Within r2SCAN, clausthalite (lead monoselenide) is found to have a volume of 29.2 Å³ per atom. Experimentally, it has a volume of 28.45 Å³/atom (120 K, diffraction).
tetragonal PbCaRu2O6 (I-42m) was studied in PBEsol (remark: doubtful), where its volume equals 11.6 Å³ per atom.
Within r2SCAN, BaIn2 (P4/nmm) is found to have a volume of 34.5 Å³ per atom.
NaSbV2O6 (P4mm) was studied in PBE+U, where its volume equals 13.8 Å³ per atom.
orthorhombic Ba2CaHf3O9 (Amm2) was studied in PET-OMAD-S (machine-learned potential), where its volume equals 14.1 Å³ per atom.
Within PBEsol, RbGaO2 (Fd-3m) (+1% biaxial strain in the (001) plane) is found to have a volume of 18.3 Å³ per atom.
GeScSbTe4 (R3m) was studied in rVV10, where its volume equals 31.2 Å³ per atom.
InAlNSb (Pm) was studied in PBE+D3(BJ), where its volume equals 19.8 Å³ per atom.
Within PBE, Mn6AlGaC2 (Fm-3m) (no spin) is found to have a volume of 10.9 Å³ per atom.
orthorhombic SnSiO4 (Pmn21) was studied in r2SCAN, where its volume equals 9.9 Å³ per atom.
Within LDA, Sr3ZnO4 (Pm-3m) is found to have a volume of 14.8 Å³ per atom.
Within r2SCAN, trigonal Ga2O3 (gallium sesquioxide) (P-3m1) is found to have a volume of 10.6 Å³ per atom. When Ga2O3 (C2/m) is measured, the volume is 10.44 Å³/atom (273 K, diffraction).
Within PBE, rhombohedral LiCuH2 (R-3m) (initial structure: C2/m) is found to have a volume of 9.0 Å³ per atom.
Within PBE+D3(BJ), 2H-tantalum disulphide is found to have a volume of 18.9 Å³ per atom. Measurements on it find a volume of 19.18 Å³/atom (diffraction).
Within r2SCAN, trigonal GeSi5 (P3m1) (pressure: 3 GPa) is found to have a volume of 20.0 Å³ per atom.
tetragonal Cs2BrCl (P4/mmm) was studied in PBE, where its volume equals 39.9 Å³ per atom.